DFT results

Q: What does PET-OMAD-S (machine-learned potential) give for C (Fd3̄m) (+2.4% biaxial strain in the (110) plane)?
A: The orientation-averaged phonon thermal conductivity at room temperature is 1616 W/(m·K) and the Tr(κ_L)/3 at room temperature with zero isotopic mass variance is 2182 W/(m·K).
Measurements on unstrained C (diamond, Fd-3m) find a thermal conductivity of 2000 W/(m K) (293 K).

Q: What does r²SCAN give for zinc blende CdSe (F4̄3m) (-1% biaxial strain in the (110) plane)?
A: The strain energy E_s is 1.370 meV per atom and the avg. in-plane stress (+ = tension) is -0.757 GPa.

Q: What does HSE06 give for InAl2N3 (P-3m1) (at 1.5 GPa)?
A: The calculated E_gap is 3.88 eV.

Q: What does HSE06+D3(BJ) give for ordered Zr₀.₅Ti₀.₅Te₂ (C2/m) (+2.4% uniaxial strain along [100])?
A: The calculated E_gap is 0.00 eV.

Task: estimate the PBEsol result for ordered Hg₀.₂₅Mg₀.₇₅S (P4̄m2).
Answer: elastic modulus C13 52.25 GPa, elastic modulus C33 66.36 GPa, elastic modulus C44 26.27 GPa, Voigt-Reuss-Hill Poisson ratio ν_VRH 0.366, longitudinal wave velocity of the polycrystalline aggregate 4.770 km/s and transverse wave speed c_T in a polycrystalline solid 2.196 km/s

Task: estimate the PBEsol result for NaLiTiF₆ (P312).
Answer: K_0 51 GPa

Task: estimate the optB88-vdW result for BaLaCuSe₃ (Cmcm).
Answer: calculated lowest direct bandgap 1.516 eV

Task: estimate the PET-OMat-S (machine-learned potential) result for Li₃ScBi₂ (P3̄m1).
Answer: V/N 21.4 Å³/atom

Q: What does r²SCAN give for Sc₂O₂S (P3̄m1)?
A: The V/N is 13.5 Å³/atom.
As measured, Sc2O2S (P63/mmc) has a volume of 13.43 Å³/atom (diffraction).

Q: What does LAK give for RbCsMgBrCl₃ (I4mm) (+1% biaxial strain in the (001) plane)?
A: The V/N is 31.5 Å³/atom.

Q: What does N12 give for Li2AlIrO4 (P2/m)?
A: The lowest zone-center optical phonon frequency (negative if imaginary) is 111.6 cm-1, the average high-frequency dielectric constant is 4.357 and the isotropically averaged refractive index n(λ → ∞) is 2.087.

Task: estimate the r²SCAN result for Ba (Cmcm).
Answer: calculated E_gap 0.00 eV
Experimentally, Ba (Im-3m) has a band gap of 0 eV (a metal, no gap).

Q: What does r²SCAN give for TiPtAuCu (I-4m2)?
A: The direction-averaged Drude plasma frequency is 1.959 eV, the ab-plane unscreened plasma frequency is 2.292 eV, the free-carrier plasma energy in the c direction is 1.000 eV, the directionally averaged resistivity–mean free path product is 47.32 10⁻¹⁶ Ω m², the basal-plane resistivity scaling figure of merit (ρ_0λ) is 37.01 10⁻¹⁶ Ω m² and the ρ_0 × λ (∥ c) is 106.8 10⁻¹⁶ Ω m².

Task: estimate the PBEsol+SOC result for CaRuNiO6 (P312).
Answer: electronic density of states near the Fermi level (within about 0.2 eV) 0.492 states/eV per atom, largest atomic spin magnetic moment 1.080 μB and magnitude of the largest atomic orbital magnetic moment 0.062 μB

Q: What does revTPSS give for Ga₂SbBi (I4̄2d)?
A: The calculated E_gap is 0.00 eV.

Task: estimate the LDA result for BaSrBi₂O₂Se₃ (Cm) (remark: doubtful: it includes the strain energy of another functional's geometry).
Answer: formation energy from the elements -1.62 eV/atom